First-principles data

[r²SCAN] NiW2 (space group No. 225): near-Fermi-level density of states (DOS, window half-width ≈ 0.2 eV) = 1.169 states/eV per atom, avg. Fermi velocity v_F = 3.742 10⁵ m/s
[PET-OMat-S (machine-learned potential)] SiO2 (space group P6222), +2% biaxial strain in the (0001) plane: volume per atom = 14.2 Å3/atom; vs experiment: unstrained SiO2 (P6222): volume = 13.23 Å³/atom (diffraction)
[r²SCAN] SnSi2C3 (space group No. 8), -1.5% biaxial strain in the (001) plane: directional harmonic mean hole mass ⟨1/m_h*⟩⁻¹ = 0.451 m_e
[PBE] face-centered cubic cobalt, spins ferromagnetic: near-Fermi-level density of states (DOS, window half-width ≈ 0.4 eV) = 1.137 states/eV per atom, near-E_F spin polarization = -66.25 %, largest atomic spin magnetic moment = 1.696 μB; vs experiment: Co (cubic close-packed (fcc), nanocrystalline, Fm-3m): ordered moment = 1.8 μB (film, 21.6 nm, for Co, 300 K, SQUID magnetometry)
[WC] CoCu3 (space group No. 187): total magnetic moment per atom = 0.37 μ_B/atom
[revPBE] PbBF4I (space group No. 216): effective mass of electrons = 1.37 m_e
[PBE+D4] monoclinic NaOH (space group P21/m), -1% biaxial strain in the (001) plane: effective mass of electrons = 0.48 m_e
[rev-vdW-DF2] GeBi2Sb2Te7 (space group No. 164): formation energy per atom = -0.17 eV per atom
[PBEsol] Al5BN3P3 (space group Cm): near-Fermi-level density of states (DOS, window half-width ≈ 0.4 eV) = 0.072 states/eV per atom
[GW (G0W0 from PBE)] zinc-blende GaAs (space group F-43m), +4.5% uniaxial strain along [110] (remark: doubtful: the gap is so narrow that the bands may be crossed or inverted): calculated band-gap energy = 0.02 eV; vs experiment: unstrained GaAs (zincblende, F-43m): band gap = 1.42 eV (300 K, spectroscopic ellipsometry)
[PW91] B4 magnesium oxide: volume per atom = 12.1 Å3/atom; vs experiment: MgO (Fm-3m): volume = 9.34 Å³/atom (diffraction)
[PBE0] ThOTe (thorium oxytelluride) (space group No. 129): calculated band-gap energy = 1.32 eV; vs experiment: optical gap = 1.45 eV (at an unstated temperature, by optical absorption, on a single crystal)